{"formula": "SnIn4S4", "sg": "Pa-3, #205", "xc": "r²SCAN", "lattice thermal conductivity along a at 300 K by the Boltzmann equation in r2SCAN [W/(m K)]": 4.37, "lattice thermal conductivity along b at 300 K by the Boltzmann equation in r2SCAN [W/(m K)]": 4.37, "lattice thermal conductivity along c at 300 K by the Boltzmann equation in r2SCAN [W/(m K)]": 4.37, "free path beyond which half of the heat is carried at 300 K by the Boltzmann equation in r2SCAN [nm]": 301.4, "mean lattice thermal conductivity with one isotope of each element at 300 K by the Boltzmann equation in r2SCAN [W/(m K)]": 4.38, "share of the heat-carrying phonons' scattering that is by four-phonon collisions at 300 K by the Boltzmann equation in r2SCAN [%]": 7.3}
{"formula": "Ba2Cu2ThSe5", "sg": "C2/m", "xc": "r2SCAN+rVV10", "lattice thermal conductivity along a at 300 K by the Boltzmann equation in r2SCAN [W/(m K)]": 1.48, "lattice thermal conductivity along b at 300 K by the Boltzmann equation in r2SCAN [W/(m K)]": 2.55, "lattice thermal conductivity along c at 300 K by the Boltzmann equation in r2SCAN [W/(m K)]": 1.52, "free path beyond which half of the heat is carried at 300 K by the Boltzmann equation in r2SCAN [nm]": 28.3, "mean lattice thermal conductivity with one isotope of each element at 300 K by the Boltzmann equation in r2SCAN [W/(m K)]": 1.85, "share of the heat-carrying phonons' scattering that is by four-phonon collisions at 300 K by the Boltzmann equation in r2SCAN [%]": 8.8}
{"formula": "SrMg2P2", "sg": "P-3m1", "xc": "r2SCAN+rVV10", "lattice thermal conductivity along a at 300 K by the Boltzmann equation in r2SCAN [W/(m K)]": 8.41, "lattice thermal conductivity along b at 300 K by the Boltzmann equation in r2SCAN [W/(m K)]": 8.41, "lattice thermal conductivity along c at 300 K by the Boltzmann equation in r2SCAN [W/(m K)]": 6.77, "free path beyond which half of the heat is carried at 300 K by the Boltzmann equation in r2SCAN [nm]": 52.3, "mean lattice thermal conductivity with one isotope of each element at 300 K by the Boltzmann equation in r2SCAN [W/(m K)]": 7.97, "share of the heat-carrying phonons' scattering that is by four-phonon collisions at 300 K by the Boltzmann equation in r2SCAN [%]": 3.8}
{"formula": "2H-tungsten(IV) selenide", "xc": "r2SCAN+rVV10", "lattice thermal conductivity along a at 300 K by the Boltzmann equation in r2SCAN [W/(m K)]": 57.50, "lattice thermal conductivity along b at 300 K by the Boltzmann equation in r2SCAN [W/(m K)]": 57.50, "lattice thermal conductivity along c at 300 K by the Boltzmann equation in r2SCAN [W/(m K)]": 2.72, "free path beyond which half of the heat is carried at 300 K by the Boltzmann equation in r2SCAN [nm]": 151.0, "mean lattice thermal conductivity with one isotope of each element at 300 K by the Boltzmann equation in r2SCAN [W/(m K)]": 42.24, "share of the heat-carrying phonons' scattering that is by four-phonon collisions at 300 K by the Boltzmann equation in r2SCAN [%]": 2.2, "lab value": "thermal conductivity 40 W/(m K) (in the basal plane, 295 K, time-domain thermoreflectance), thermal conductivity 2.45 W/(m K) (along c, 295 K, time-domain thermoreflectance)"}
{"formula": "Sn2SrP2", "sg": "R-3m, #166", "xc": "r2SCAN+rVV10", "remark": "without scattering by electrons", "lattice thermal conductivity along a at 300 K by the Boltzmann equation in r2SCAN [W/(m K)]": 8.26, "lattice thermal conductivity along b at 300 K by the Boltzmann equation in r2SCAN [W/(m K)]": 8.26, "lattice thermal conductivity along c at 300 K by the Boltzmann equation in r2SCAN [W/(m K)]": 4.75, "mean lattice thermal conductivity with one isotope of each element at 300 K by the Boltzmann equation in r2SCAN [W/(m K)]": 7.62, "lattice thermal conductivity in its best direction at 300 K by the Boltzmann equation in r2SCAN [W/(m K)]": 8.26}
{"formula": "VCu3Te2Se2", "sg": "Cmm2, #35", "xc": "r2SCAN+rVV10", "lattice thermal conductivity along a at 300 K by the Boltzmann equation in r2SCAN [W/(m K)]": 7.20, "lattice thermal conductivity along b at 300 K by the Boltzmann equation in r2SCAN [W/(m K)]": 6.61, "lattice thermal conductivity along c at 300 K by the Boltzmann equation in r2SCAN [W/(m K)]": 6.43, "free path beyond which half of the heat is carried at 300 K by the Boltzmann equation in r2SCAN [nm]": 104.1, "mean lattice thermal conductivity with one isotope of each element at 300 K by the Boltzmann equation in r2SCAN [W/(m K)]": 6.89, "share of the heat-carrying phonons' scattering that is by four-phonon collisions at 300 K by the Boltzmann equation in r2SCAN [%]": 10.8}
{"formula": "SnPtSe", "sg": "P213, #198", "xc": "r²SCAN", "lattice thermal conductivity along a at 300 K by the Boltzmann equation in r2SCAN [W/(m K)]": 10.08, "lattice thermal conductivity along b at 300 K by the Boltzmann equation in r2SCAN [W/(m K)]": 10.08, "lattice thermal conductivity along c at 300 K by the Boltzmann equation in r2SCAN [W/(m K)]": 10.08, "free path beyond which half of the heat is carried at 300 K by the Boltzmann equation in r2SCAN [nm]": 129.1, "mean lattice thermal conductivity with one isotope of each element at 300 K by the Boltzmann equation in r2SCAN [W/(m K)]": 10.27, "share of the heat-carrying phonons' scattering that is by four-phonon collisions at 300 K by the Boltzmann equation in r2SCAN [%]": 2.8}
{"formula": "In2C3N6", "sg": "R-3c, #167", "xc": "r²SCAN", "lattice thermal conductivity along a at 300 K by the Boltzmann equation in r2SCAN [W/(m K)]": 3.41, "lattice thermal conductivity along b at 300 K by the Boltzmann equation in r2SCAN [W/(m K)]": 3.41, "lattice thermal conductivity along c at 300 K by the Boltzmann equation in r2SCAN [W/(m K)]": 6.59, "free path beyond which half of the heat is carried at 300 K by the Boltzmann equation in r2SCAN [nm]": 22.7, "mean lattice thermal conductivity with one isotope of each element at 300 K by the Boltzmann equation in r2SCAN [W/(m K)]": 4.48, "share of the heat-carrying phonons' scattering that is by four-phonon collisions at 300 K by the Boltzmann equation in r2SCAN [%]": 33.0}
{"formula": "NaRbO", "sg": "P4/nmm, #129", "xc": "r²SCAN", "lattice thermal conductivity along a at 300 K by the Boltzmann equation in r2SCAN [W/(m K)]": 2.39, "lattice thermal conductivity along b at 300 K by the Boltzmann equation in r2SCAN [W/(m K)]": 2.39, "lattice thermal conductivity along c at 300 K by the Boltzmann equation in r2SCAN [W/(m K)]": 1.12, "free path beyond which half of the heat is carried at 300 K by the Boltzmann equation in r2SCAN [nm]": 2.4, "mean lattice thermal conductivity with one isotope of each element at 300 K by the Boltzmann equation in r2SCAN [W/(m K)]": 1.97, "share of the heat-carrying phonons' scattering that is by four-phonon collisions in r2SCAN at 300 K [%]": 23}
{"formula": "RbUO3", "sg": "Pm-3m", "xc": "r2SCAN+rVV10", "remark": "without scattering by spins", "lattice thermal conductivity along a at 300 K by the Boltzmann equation in r2SCAN [W/(m K)]": 9.47, "lattice thermal conductivity along b at 300 K by the Boltzmann equation in r2SCAN [W/(m K)]": 9.47, "lattice thermal conductivity along c at 300 K by the Boltzmann equation in r2SCAN [W/(m K)]": 9.47, "mean lattice thermal conductivity with one isotope of each element at 300 K by the Boltzmann equation in r2SCAN [W/(m K)]": 9.52, "lattice thermal conductivity in its best direction at 300 K by the Boltzmann equation in r2SCAN [W/(m K)]": 9.47}
{"formula": "In8Ba8O19", "sg": "Cm, #8", "xc": "r²SCAN", "lattice thermal conductivity along a at 300 K by the Boltzmann equation in r2SCAN [W/(m K)]": 1.96, "lattice thermal conductivity along b at 300 K by the Boltzmann equation in r2SCAN [W/(m K)]": 1.70, "lattice thermal conductivity along c at 300 K by the Boltzmann equation in r2SCAN [W/(m K)]": 2.07, "free path beyond which half of the heat is carried at 300 K by the Boltzmann equation in r2SCAN [nm]": 36.8, "mean lattice thermal conductivity with one isotope of each element at 300 K by the Boltzmann equation in r2SCAN [W/(m K)]": 1.91, "share of the heat-carrying phonons' scattering that is by four-phonon collisions at 300 K by the Boltzmann equation in r2SCAN [%]": 8.8}
{"formula": "zircon-type scandium orthovanadate", "sg": "I41/amd, #141", "xc": "r²SCAN", "lattice thermal conductivity along a at 300 K by the Boltzmann equation in r2SCAN [W/(m K)]": 3.96, "lattice thermal conductivity along b at 300 K by the Boltzmann equation in r2SCAN [W/(m K)]": 3.96, "lattice thermal conductivity along c at 300 K by the Boltzmann equation in r2SCAN [W/(m K)]": 3.79, "free path beyond which half of the heat is carried at 300 K by the Boltzmann equation in r2SCAN [nm]": 3.3, "mean lattice thermal conductivity with one isotope of each element at 300 K by the Boltzmann equation in r2SCAN [W/(m K)]": 3.90, "share of the heat-carrying phonons' scattering that is by four-phonon collisions at 300 K by the Boltzmann equation in r2SCAN [%]": 14.6}